Calculated properties

1. Sn (tin) in P63/mmc: PET-OMat-S (machine-learned potential) E − E(diamond structure) 0.240 meV atom⁻¹
2. ordered In0.5Ga1.5O3 in Cm, +1.5% (001) biaxial strain, out-of-plane dimension fixed: HSE06@PBE theoretical lowest direct bandgap 3.034 eV [measured: In0.5Ga1.5O3 (alloy, monoclinic beta-Ga2O3 type (dominant), C2/m): band gap 4.55 eV (film)]
3. wurtzite zinc oxide in P63mc: DFT (r2SCAN) a 3.238 Å, c 5.231 Å, calculated density 5.689 g/cm3, avg. NN distance r_NN 1.975 Å [measured: a = 3.249, c = 5.207 Å (wurtzite, 300 K), density 5.675 g/cm³ (zincite, 298 K, theoretical, from X-ray diffraction)]
4. MoS2 (molybdenum disulfide), 2D sheet, +0.8% in-plane uniaxial strain perpendicular to the shortest lattice vector: DFT-PBE wavenumber of the lowest-lying optical phonon at the Brillouin zone centre (negative if imaginary) 274.5 cm⁻¹
5. BiAlO3 in R3m: DFT (LDA) theoretical bandgap 2.5 eV
6. ZrSn3S8 in R-3m, uniaxial [0001] strain of +1.6%: PET-OMat-S (machine-learned potential) strain energy per atom 1.301 meV atom⁻¹, uniaxial stress σ (positive in tension) 1.077 GPa
7. In2GaPSb2 in Imm2, strained +1.8% in shear between [100] and [001]: DFT-PBE (remark: without LO-TO splitting) ω_max(Γ) 289 cm⁻¹
8. Ca3Zn2O5 in R-3m: DFT-PBE theoretical bandgap 2.8 eV
9. CdS (cadmium sulfide) in P63mc: PET-MAD-S 1.6+D3(BJ) (machine-learned potential) cell volume per atom 25 Å³/atom [measured: CdS (F-43m): volume 24.81 Å³/atom (diffraction)]
10. ordered Hf0.75Zr0.25O2 in P-4m2, -1.6% isotropic strain within the (100) plane: AM05 CBM effective mass 0.86 m_0
11. HfWN in Cmmm: DFT-PBE E_form -0.6 eV atom⁻¹
12. Mg2CdZnO4 in P4mm: DFT (LDA) theoretical bandgap 0.0 eV